We ran DFT (PBE) on Ruddlesden-Popper Sr₂TiO₄ (+1% biaxial strain parallel to (110)) and found that its static k value is 143.7. Experimentally, unstrained Sr2TiO4 (Ruddlesden-Popper n=1, I4/mmm) has a static permittivity of 37.4 (ceramic, 300 K, dielectric measurement). We ran optB88-vdW on Sc2CoNbO6 in C2/m (remark: doubtful: it includes the strain energy of another functional's geometry) and found that its enthalpy of formation is -2.89 eV per atom. We ran MACE-MPA-0 (machine-learned potential) on rhombohedral Pd in R-3m and found that its mean atomic volume is 15.6 Å³ per atom. When Pd (Fm-3m) is measured, the volume is 14.71 Å³/atom (diffraction). We ran DFT (r2SCAN) on orthorhombic HfZr₂VN₄ in Pmm2 and found that its net magnetization is 0.27 μ_B/atom. When cubic SrSi₂ is calculated with PET-OMat-S (machine-learned potential), the isotropic shear modulus μ (Hill approximation) is 29.98 GPa, the isotropic Young's modulus in the Voigt–Reuss–Hill (VRH) scheme is 76.83 GPa, the elastic tensor component C11 is 83.89 GPa, the elastic tensor component C12 is 45.84 GPa, the elastic tensor component C44 is 40.68 GPa and the polycrystalline Poisson's ratio ν (Hill average) is 0.281. We ran DFT (PBEsol) on monoclinic ordered CuScS₁.₅Se₀.₅ in C2 (uniaxial strain ε = -3% along [100]) and found that its calculated minimum direct energy gap is 1.231 eV. We ran DFT (PBEsol) on hexagonal Hf₄C₃Si in P6₃/mmc (fixed Ta₄C₃Si cell) (remark: doubtful) and found that its mean density of states in a window of roughly ±0.4 eV centred on EF is 0.174 states/eV per atom. We ran DFT (PBEsol) on tetragonal YOCl in P4/nmm (+1.5% biaxial strain in the (001) plane) (remark: doubtful) and found that its hole effective mass (harmonic mean over directions) is 0.921 m₀. We ran Vashishta (force field) on zinc-blende InP (+1% biaxial strain parallel to (001)) and found that its mean atomic volume is 25.5 Å³ per atom. In the lab, unstrained InP (F-43m) shows a volume of 25.41 Å³/atom (diffraction). When orthorhombic Pt₃Zn₃Sn₂ in Pmm2 is calculated with PET-MAD-S 1.6 (machine-learned potential), the bulk modulus B0 is 103 GPa. When orthorhombic ZnGeN₂ in Pna2₁ ((001) in-plane biaxial strain of +4.5%, no out-of-plane cell relaxation) is calculated with DFT-LDA, the average electron effective mass is 0.15 m₀. When orthorhombic PdAuSn₈ in C222 is calculated with DFT (PBEsol), the lowest ω_opt(Γ) (< 0 if imaginary) is 39.05 cm^-1. When cubic AlSb in F-43m (-1.5% biaxial strain parallel to (110)) is calculated with DFT (PBE), the calculated density is 4.184 g/cc, the mean nearest-neighbour distance is 2.668 Å, the minimum first-shell distance around Al is 2.668 Å, the d_max from Al to its first coordination shell is 2.685 Å and the perpendicular strain ε⊥ along the (110) normal is 0.936 %. In experiments on unstrained AlSb (cubic, F-43m), the density is 4.26 g/cm³ (298 K). We ran DFT (PBE) on B2 YCu and found that its mean atomic volume is 20.9 Å³ per atom. We ran DFT (r2SCAN) on trigonal GeTi₃O₈ in P312 (under uniaxial strain of -4.5% in the [0001] direction, other dimensions fixed) and found that its average electron effective mass is 2.04 m₀. When PbCaVO4 in I4mm is calculated with PBE+U, the net magnetization is 0.14 μ_B/atom. We ran CHGNet 0.3.0 (machine-learned potential) on Sr3AsBi in Pm-3m and found that its mean atomic volume is 39.6 Å³ per atom. We ran rSCAN on trigonal CoNiSi in P3m1 (remark: doubtful: it includes the strain energy of another functional's geometry) and found that its enthalpy of formation is -0.36 eV per atom. We ran r2SCAN+rVV10 on tetragonal SrTiO₃ in P4mm and found that its enthalpy of formation is -3.53 eV per atom. When SrTiO3 (Pm-3m) is measured, the formation enthalpy is -1671 kJ/mol (298 K, Kubaschewski's thermochemical tables). We ran GW (G0W0@PBE) on SiO2 in C2221 and found that its calculated minimum direct energy gap is 8.788 eV. Experimentally, SiO2 (P42/mnm) has an optical gap of 8.75 eV (single crystal, 290 K, optical absorption threshold). When tetragonal LaYGa₂O₆ in P4/mmm (at 9 gigapascals) is calculated with DFT (PBEsol), the relative volume variation is -4.073 %. When orthorhombic CuMnAs in Pmm2 is calculated with DFT (PBEsol), the mean density of states in a window of roughly ±0.2 eV centred on EF is 0.631 states/eV per atom, the spin polarization near the Fermi level is 11.61 % and the maximum site-projected spin moment is 3.218 μ_B. When CuMnAs (Pnma) is measured, the ordered moment is 4.3 μB (for Mn, give or take 0.2, at 6 K, by neutron diffraction, on a single crystal of Cu₀.₉₈Mn₀.₉₆As). When a sheet of GaSBr is calculated with hybrid DFT (HSE06), the calculated VBM–CBM gap is 2.43 eV. We ran rev-vdW-DF2 on trigonal ordered W₀.₇₅Mo₀.₂₅STe in P3m1 (+1% biaxial strain parallel to (0001)) and found that its perpendicular strain ε⊥ along the (0001) normal is -0.549 %.